DFT results

formula	symmetry	case	experimental value	theory	remark	result
Ta2CaO6	P4_2/mnm	+1.6% biaxial strain in the (100) plane	-	PBE	doubtful	E_strain 5.353 meV/atom
AlNb3N4	Pm-3m	-	-	MACE-MPA-0 (machine-learned potential)	-	frequency of the lowest Γ-point optical mode (negative values denote imaginary frequencies) -334.9 cm-1
B4C2Sn	R3m	-	-	r2SCAN+rVV10	doubtful: it includes the strain energy of another functional's geometry	E_form 0.8 eV atom⁻¹
Al3TaLaSr3O12	Amm2	-1.6% uniaxial strain along [100]	-	PBEsol	-	longest O bond length in the first coordination shell 1.979 Å; mean ε_trans 0.447 %
VHf	Pm-3m	-	-	PBEsol	not the ground state	density of states within about 0.2 eV of the Fermi energy 1.739 states/eV per atom; average band velocity magnitude at EF 3.133 10⁵ m/s; spin polarization around the Fermi energy -12.77 %; largest on-site spin moment 1.243 Bohr magnetons
CaSrTi2O6	P4/mmm	-	-	rigid-ion Morse (force field)	-	cell volume per atom 12 Å^3/atom
cubic TaYBa2O6	-	-	-	r2SCAN	-	cell volume per atom 15 Å^3/atom
AlCrTiC	P-3m1	+2% biaxial strain in the (0001) plane	-	WC	-	cell volume per atom 13 Å^3/atom
TiVHf2N4	Cmmm	-	-	PBE	-	computed electronic band gap 0.0 eV
cubic ZnTe	-	+2% biaxial strain in the (111) plane, other dimensions held	-	bond-order (force field)	-	E_strain 8.318 meV/atom; mean biaxial stress (tension positive) 2.262 GPa
SrCuZnGe2	I-4m2	+1.5% biaxial strain in the (001) plane	-	PBEsol	doubtful	strain perpendicular to the (001) plane -0.969 %
Heusler Zn2AgAu	-	+0.8% biaxial strain in the (001) plane	-	PBEsol	-	frequency of the lowest Γ-point optical mode (negative values denote imaginary frequencies) 97.62 cm-1
Al2AsBi	P-4m2	-	-	B3LYP	-	computed minimum direct band gap 1.046 eV
Fe4RbCsAs4	C2/m	no spin	-	SCAN	-	density of states within about 0.2 eV of the Fermi energy 0.981 states/eV per atom
Zr2HfS6	P-3m1	-	-	MACE-MPA-0 (machine-learned potential)	-	cell volume per atom 18 Å^3/atom
CaC2-type BaO2	-	+5.4% shear strain between [001] and [100]	unstrained BaO2 (I4/mmm): highest zone-centre phonon = 843 cm⁻¹ (powder, Raman)	PBE	without LO-TO splitting	highest Γ-point phonon frequency 881 cm-1
Si2CGe	P3m1	at 4 GPa	-	LDA	-	density of states within about 0.4 eV of the Fermi energy 0.277 states/eV per atom
LuSiGeNbO8	I-4m2	on the lattice of LaSiGeNbO8	-	LDA	doubtful	directionally averaged hole effective mass (harmonic mean) 3.084 mₑ
FeBaO3	Pm-3m	spins alternating (001) planes	-	HSE06	-	computed electronic band gap 0.0 eV
Cd4GeSiO8	P3m1	-	-	SevenNet-l3i5 (machine-learned potential)	-	compression modulus 94 GPa
ScGe2SbTe5	P3m1	-	-	rev-vdW-DF2	-	computed electronic band gap 0.4 eV
Cr2MnS4	C2/m	-1.2% uniaxial strain along [010]	unstrained Cr2MnS4 (Fd-3m): volume = 18.45 Å³/atom (diffraction)	PBEsol	-	cell volume per atom 16 Å^3/atom
α-WO3	P4/nmm	-1% biaxial strain in the (001) plane	-	r2SCAN	-	frequency of the lowest Γ-point optical mode (negative values denote imaginary frequencies) -113.8 cm-1
Pb8ZnPd	C222	-	-	PBEsol	-	lattice parameter a 6.699 Å; b 12.17 Å; lattice constant c 6.719 Å; calculated density 11.09 g/cc; average nearest-neighbor distance 2.886 Å; minimum first-shell distance around Pb 2.865 Å